First-principles data

Y4Al4O11 in P1, #1 | DFT-r2SCAN | volume per atom 11 Å^3/atom
NiPtS2Br2 in P-3m1, #164 | r2SCAN+rVV10 | formation energy per atom -0.6 eV/atom
Ge7Se in C2/m | DFT-HSE06 | calculated smallest direct band-gap energy Eg,dir 1.07 eV | density 5.16 g/cm³ | ΔE vs. competing phases 62 meV/atom
ordered In0.2Al0.8N in I-4, #82 | r2SCAN+rVV10 | volume per atom 11 Å^3/atom
Y2GaPb5 in P4/mmm, #123 | DFT-r2SCAN | density 9.79 g/cm³ | ΔE vs. competing phases 66 meV/atom | E_coh 3.51 eV/atom | total density of states (TDOS) at EF 0.49 per eV per atom
CaNb2O6 in P-3, #147 | HSE06, on the structure from r2SCAN+U, of the electrons alone, at long wavelengths | HSE06 refractive index 1.982 | birefringence at the HSE06 level 0.360 [experimental value: CaNb2O6 (Pbcn): refractive index = 2.19 (along c, immersion in S-Se melts)]
CdZn5Se3S3 in Pmm2, #25 | a photodiode's simulation (drift-diffusion, with HSE06's gap and AMSET on r2SCAN's bands) | photocurrent density at saturation 7292.1 A/cm² | photodiode quantum efficiency (QE) at 405 nm 95 %
EuTa2S4 in Pmm2, #25, temperature: 300 | Boltzmann equation in PET-OMat, on a structure that the potential relaxed and DFT didn't | average lattice thermal conductivity at 300 K from the Boltzmann transport equation with a machine-learned potential 11.09 W/mK | MLIP-BTE lattice thermal conductivity κL in the best-conducting direction at 300 K 18.02 W/mK | lattice contribution to the thermal conductivity at 300 K, minimized over direction (Boltzmann equation, ML interatomic potential) 5.45 W/mK | highest-to-lowest directional ratio of lattice thermal conductivity κl at 300 K obtained by solving the BTE with a machine learning potential (MLP) 3.31 | average lattice thermal conductivity without isotope scattering at 300 K from the Boltzmann transport equation with a machine-learned interatomic potential 11.34 W/mK | mean relative phonon linewidth at 300 K (BTE, machine-learning potential) 0.38 %
Ba2CuO3 in C2/m | r2SCAN+U with independent particles and r2SCAN+U's gap, at long wavelengths | long-wavelength birefringence in the independent-particle approximation 2.303 | n(0) (IPA) 3.13
Mg2Zr2WO6(BO3)2 in C2, #5 | DFT-r2SCAN | volume per atom 11 Å^3/atom
ordered In0.8Ga0.2N in Cmc2_1, #36 | Meep, on r2SCAN+rVV10 with the gap of HSE06 | WGP extinction ratio at 193 nm 42.7 dB | transmission of the wire grid at 193 nm 27 %
Pb2YAgTe4 in Cmmm, #65 | r2SCAN+rVV10 | volume per atom 32 Å^3/atom
Co2GaAl in Fm-3m | DFT-r2SCAN | G 118 GPa | Young's modulus E 290 GPa
TiV3O in P4/mmm, #123 | DFT-PBEsol | volume per atom 12 Å^3/atom
Nb2Zn3Ga3 in Fmmm, spin-orbit: if heavy | DFT-r2SCAN | r2SCAN electron-phonon resistivity at 300 K in the lowest-resistivity direction, including any SOC correction 12.08 uOhm cm | r2SCAN electrical resistivity anisotropy ratio (max/min, including any SOC correction) 1.09 | phonon-limited resistivity at 77 K from the Ziman formula (r2SCAN, including any spin-orbit correction) 1.81 uOhm cm | temperature coefficient of the phonon-limited resistivity at 300 K (r2SCAN, with any spin-orbit correction) 0.366 % per K | r2SCAN Drude scattering time τ of electrons at 300 K, including any SOC correction 14.8 fs | plasma frequency (r2SCAN, with any SOC correction) 5.10 eV
ordered CuInSe1.5S0.5 in C2, #5 | DFT-HSE06 | calculated smallest direct band-gap energy Eg,dir 0.88 eV [experimental value: CuInSe1.5S0.5 (alloy, I-42d): band gap = 1.1 eV (film, 295 K, optical transmission)]